Simulation summary

Within PBE, Ag₅CuSn₂ intermetallic [Pmm2] (uniaxial strain ∥ [100]: -1.5%) is found to have a DOS within ~0.2 eV of EF of 0.301 states/eV per atom and a uniaxial stress (+ tensile, − compressive) of -1.038 GPa.

Within PBE, Bi₂Na₃PS₆ [P3̄m1] is found to have a volume per atom of 22.6 Å³ per atom.

Within rev-vdW-DF2, Sc₄SiO₈ [C2/m] (at a pressure of 1.5 GPa) is found to have an electron effective mass m* of 2.40 m₀.

Within PBEsol, niobium tungsten silicide (NbW₂Si₆) [Fmmm] (uniaxial strain ∥ [001]: -1%) is found to have a distance from tungsten to the furthest atom in its first coordination sphere of 2.651 Å and an average transverse strain of 0.138 %.

MgCdF4 [Cmmm] (+1% biaxial strain in the (001) plane) was studied in PBE, where its computed band gap equals 4.09 eV.

Within HSEsol, In₇P₅As₂ [C2] (C2 configuration, 43% heteroatomic pairs) (remark: doubtful: it includes the strain energy of another functional's geometry) is found to have an energy relative to the C2 ordering with 48% unlike pairs of -0.295 meV per atom.

Within PET-OMAD-S (machine-learned potential), Ge3Si3N8 [P-6] (+1.2% biaxial strain in the (0001) plane) is found to have a volume per atom of 11.6 Å³ per atom.

TiZrHfPb₃O₉ [P3m1] ((0001)-plane biaxial strain: +2%) was studied in PBE, where its hole eff. mass (directional harmonic avg.) equals 0.737 m₀.

Measurements on BN (hexagonal layered (hBN), P63/mmc) at ambient pressure find a size of the birefringence of 0.9 (single crystal, at 250 nm, optically negative, imaging spectroscopic ellipsometry). Measurements on BN (zincblende, F-43m) at ambient pressure find an electronic permittivity of 4.5 and a refractive index of 2.1. c-BN (at a pressure of 4.5 GPa) was studied in LDA, where its mean electronic dielectric constant ε∞ equals 4.554, its n∞ (orientational average) equals 2.134 and its optical anisotropy Δn (ne − no) equals 0.000.

hafnium tungsten titanium oxide (HfW₂TiO₈) [Cmmm] (uniaxial strain ∥ [001]: +0.5%) was studied in r2SCAN, where its DOS within ~0.4 eV of EF equals 0.378 states/eV per atom, its ΔE vs. the undeformed cell equals 0.283 meV per atom and its uniaxial stress (+ tensile, − compressive) equals 1.708 GPa.

Experiment gives Ti2C (Fd-3m) a = 8.6 Å (ordered carbon vacancies, 33 at.% C). Ti2C [Fd-3m] was studied in PBE, where its lattice parameter along the a axis equals 8.636 Å, its crystallographic density Dx equals 4.445 g cm⁻³ and its avg. NN distance rNN equals 2.106 Å.

Within AM05, barium strontium titanium oxide (BaSrTi₂O₆) [P4mm] ((001)-plane biaxial strain: +1.5%) (remark: doubtful) is found to have a hole eff. mass (directional harmonic avg.) of 1.753 m₀.

Ag₃Cu₃Sn₂ intermetallic [Pmm2] (+2% (001) biaxial strain, out-of-plane dimension fixed) was studied in PBE, where its DOS within ~0.2 eV of EF equals 0.264 states/eV per atom.

In4Sb3P [P-43m] (on the lattice of In4As3P) was studied in MACE-MPA-0 (machine-learned potential), where its compression modulus equals 84 GPa.

In experiments on unstrained ZnO (P63mc), the highest zone-centre phonon is 551.7 cm⁻¹ (single crystal, 10 K, inelastic neutron scattering). Within r2SCAN, zinc oxide (ZnO) [P4₂/mnm] ((001)-plane biaxial strain: +1%) (remark: without LO-TO splitting) is found to have a top zone-centre optical mode of 590 1/cm.

Within PET-OMAD-S (machine-learned potential), lanthanum yttrium aluminum oxide (LaYAl₂O₆) [R32] ((0001)-plane biaxial strain: +2.4%) is found to have a volume per atom of 11.0 Å³ per atom.

A two-dimensional structure of indium gallium telluride (InGa₅Te₆) (strained -2.4% along both in-plane axes) was studied in r2SCAN, where its computed band gap equals 1.68 eV.

Within SevenNet-l3i5 (machine-learned potential), Ti₄TaGa₄Al intermetallic [C2/m] is found to have a volume per atom of 16.0 Å³ per atom.

barium tin titanium oxide (Ba₂SnTiO₆) [P4/mmm] (uniaxial strain ∥ [100]: -0.5%) was studied in rigid-ion Morse (force field), where its ΔE vs. the undeformed cell equals 0.191 meV per atom and its uniaxial stress (+ tensile, − compressive) equals -0.911 GPa.

Within PBE, Mg2Sn [Fm-3m] (on the lattice of Mg2Pb) is found to have a lowest Γ-point phonon frequency excluding acoustic modes (imaginary reported as negative) of 168.9 1/cm.

In the lab, CrN (Fm-3m) shows an ordered moment of 2.4 μB (for Cr, in the orthorhombic phase below the Néel point, by neutron diffraction). In the lab, CrN (Fm-3m) shows a C11 of 540 GPa (film, X-ray diffraction strain analysis of a polycrystalline coating). rocksalt CrN [Fm3̄m] was studied in PBE (remark: not the ground state), where its avg. Fermi velocity vF equals 2.154 10⁵ m/s, its spin polarisation in the vicinity of the Fermi level equals 77.10 %, its second-order elastic constant C11 equals 397.4 GPa and its max. atomic spin moment ms equals 2.307 μB.

Within PET-OMAD-S (machine-learned potential), tungsten sulfide (WS₃) [P4/nmm] (remark: doubtful: it relaxed to a cell whose proportions differ from the given one's by over 8%) is found to have an isotropic shear modulus μ (Hill approximation) of 12.33 GPa, a Hill-averaged Young's modulus of 31.54 GPa, a second-order elastic constant C11 of 87.33 GPa, a second-order elastic constant C12 of 58.83 GPa, a second-order elastic constant C13 of 8.53 GPa and a second-order elastic constant C33 of 10.20 GPa.

Experiment gives AgF (Fm-3m) a density of 7.076 g/cm³ (rock salt (B1)) and a = 4.92 Å (rocksalt, 298 K). rock-salt AgF [Fm-3m] was studied in LDA, where its crystallographic density Dx equals 7.665 g cm⁻³, its avg. NN distance rNN equals 2.395 Å, its lattice parameter along the a axis equals 4.790 Å and its ⟨dNN⟩ (F site, 6-fold coordination) equals 2.395 Å.

Within PBEsol, ordered In₀.₅Ga₀.₅N [Cm] ((010)-plane biaxial strain: +1.2%) is found to have a distance from nitrogen to the furthest atom in its first coordination sphere of 2.206 Å and a lattice strain Δd/d0 of the (010) planes of -0.888 %.